Calculated properties

Compound & Space group & Case & Method & Theoretical smallest direct gap [eV] & experiment \\
\hline
orthorhombic antimony(III) oxide (Sb₂O₃) & No. 56 & (001) surface plane, 10.8 Å film & HSE06 & 3.062 & Sb2O3 (Pccn): optical gap 3.32 eV (taking the transition as direct, at an unstated temperature, by diffuse reflectance, on a powder) \\
M'-yttrium tantalate & - & (010) surface plane, 16.3 Å film & HSE06@PBE & 6.178 & bulk YTaO4 (C2/c): band gap 5.0 eV (transmittance) \\
orthorhombic lead selenide (PbSe) & No. 63 & sheet, 3 layers & HSE06@PBE & 1.427 & bulk PbSe (rocksalt, Fm-3m): smallest direct gap 0.29 eV (300 K, direct) \\
rhombohedral AuCu₃OS & No. 160 & - & HSE06 & 2.471 & - \\
rhombohedral zinc thiogallate (ZnGa₂S₄) & No. 166 & - & HSEsol & 2.189 & - \\
rock-salt PbTe & Fm-3m & (001) surface, 16.1 Å film & HSE06@PBE & 1.223 & bulk PbTe (rocksalt, Fm-3m): smallest direct gap 0.32 eV (300 K, direct) \\
hexagonal boron nitride (BN) & No. 187 & sheet, 4 layers & HSE06 & 5.854 & BN (hexagonal (layered), P63/mmc): smallest direct gap 6.42 eV (film, 300 K, photocurrent excitation spectroscopy) \\
hexagonal GST124 & - & sheet, 1 layer & rev-vdW-DF2 & 0.916 & - \\